Calculated properties

## Li2CuN [Cmcm, orthorhombic]
r2SCAN+rVV10 results
density: 3.64 g/cm^3
decomposition energy (negative if stable): 20 meV atom⁻¹
cohesive energy of the solid: 3.40 eV atom⁻¹

## Cs2MgPuO6 [I4/mmm, tetragonal]
DFT-r2SCAN results
heat of formation: -2.1 eV atom⁻¹

## Na2CuAs [Cmcm]
HSEsol results
calculated direct band gap: 1.33 eV
density: 3.72 g/cm^3
decomposition energy (negative if stable): -33 meV atom⁻¹

## Rb3Sb7 [R3m]
r2SCAN+rVV10 results
density: 4.50 g/cm^3
decomposition energy (negative if stable): 50 meV atom⁻¹
cohesive energy of the solid: 2.52 eV atom⁻¹

## ilmenite CdTiO3 [R-3]
G0W0@r2SCAN, before the exciton results
calculated fundamental gap from G0W0 without electron–hole interaction: 4.85 eV

## antiperovskite Sc3InC
r2SCAN+rVV10 results
density: 4.67 g/cm^3
decomposition energy (negative if stable): -178 meV atom⁻¹
cohesive energy of the solid: 5.43 eV atom⁻¹
DOS at the Fermi level: 0.07 per eV per atom

## CaMnP2 [Amm2, orthorhombic]
DFT-r2SCAN results
calculated band gap: 0.2 eV

## K2PtSe2 [Immm, orthorhombic]
DFT-PBE results
density: 5.11 g/cm^3
decomposition energy (negative if stable): -71 meV atom⁻¹
cohesive energy of the solid: 3.42 eV atom⁻¹

## Ca2Ge2ICl5 [P3m1, trigonal]
DFT-r2SCAN results
volume per atom: 31 A^3/atom

## SmIrSi3 [I4mm, tetragonal]
DFT-r2SCAN results
heat of formation: -0.9 eV atom⁻¹

## MnFePt2 [Pmmm, orthorhombic]
DFT-PBE results
volume per atom: 14 A^3/atom

## stannite Cu2ZnSiTe4 [I-42m, tetragonal]
HSEsol results
calculated direct band gap: 1.18 eV
calculated band gap in the presence of spin-orbit coupling: 0.86 eV
density: 5.84 g/cm^3
decomposition energy (negative if stable): -8 meV atom⁻¹
expt.: band gap 1.47 eV (stannite, 300 K, direct), band gap 1.47 eV (tetragonal), density 5.77 g/cm³ (stannite, 300 K, X-ray)

## MnFeAlO4 [Imma, orthorhombic]
DFT-r2SCAN results
calculated band gap: 0.3 eV

## Cs3KO2 [R-3m, rhombohedral]
DFT-HSE06 results
heat of formation: -0.9 eV atom⁻¹

## NaInS2 [Cm, monoclinic]
r2SCAN+rVV10 results
volume per atom: 21 A^3/atom
expt.: NaInS2 (R-3m): volume 20.76 Å³/atom (diffraction)

## LiBO2 [I-42d]
diffusion Monte Carlo on cohesion (with LDA's fixed nodes, against r2SCAN) results
DMC correction to E_coh: 0.00 eV atom⁻¹

## SVPO (Ag2VO2(PO4)) [C2/m, monoclinic]
DFT-HSE06 results
calculated band gap: 3.3 eV

## CrRuO4 [P2/c, monoclinic]
r2SCAN+U results
volume per atom: 10 A^3/atom

## PuPtZn [Imma, orthorhombic]
DFT-PBE results
volume per atom: 19 A^3/atom

## La3Ta2N6 [I4/mmm]
DFT-r2SCAN results
density: 8.57 g/cm^3
cohesive energy of the solid: 6.77 eV atom⁻¹
DOS at the Fermi level: 0.16 per eV per atom

## Cu3MoO6 [P-1, triclinic]
DFT-r2SCAN results
density: 5.44 g/cm^3
decomposition energy (negative if stable): 30 meV atom⁻¹
cohesive energy of the solid: 4.70 eV atom⁻¹
DOS at the Fermi level: 0.00 per eV per atom

## Na2Sn3O7 [C2/m, monoclinic]
r2SCAN+rVV10 results
density: 5.10 g/cm^3
decomposition energy (negative if stable): 108 meV atom⁻¹
cohesive energy of the solid: 4.58 eV atom⁻¹

## Mn3SeS2 [Imm2, orthorhombic]
a test of r2SCAN's magnetic order (no splitting calculated) results
HSE06 mean altermagnetic band splitting: 0.000 eV

## La2BNI2 [Cm]
r2SCAN+rVV10 results
density: 5.33 g/cm^3
cohesive energy of the solid: 5.13 eV atom⁻¹
DOS at the Fermi level: 0.34 per eV per atom

## La3Cu3Sb4 [I-43d, cubic], gap: HSE06, wavelength: 589, thickness: 500
an independent-particle absorption spectrum (r2SCAN+rVV10, shifted to HSE06's gap) results
calculated energy of the absorption threshold above the fundamental gap: 0.18 eV
difference in optical absorption threshold between polarizations: 0.00 eV
linear absorption coefficient at a wavelength of 589 nm: 61.81 per μm
photovoltaic efficiency limit for an absorber thickness of 500 nm: 14.3 %
index of refraction at 589 nm: 4.61
optical birefringence at 589 nm: 0.000

## SrFeO2F [Ima2, orthorhombic]
r2SCAN+U results
heat of formation: -2.7 eV atom⁻¹

## PdTaNbS6 [Cm, monoclinic]
rev-vdW-DF2 results
volume per atom: 18 A^3/atom

## DyAgS2 [P-3m1]
vdW-DF3-opt2 results
remark: 4f levels left out
calculated band gap: 1.3 eV

## Nb3AlC2 [P6_3/mmc, hexagonal]
DFT-r2SCAN results
heat of formation: -0.6 eV atom⁻¹

## TiGeSiO6 [P1, triclinic]
DFT-HSE06 results
net magnetization: 0.0 μB/atom

## CsCaBi [P6_3/mmc, hexagonal]
DFT-r2SCAN results
heat of formation: -0.7 eV atom⁻¹

## BAsH2 [P213], start: r²SCAN
GW (G0W0@r2SCAN) results
calculated band gap: 4.8 eV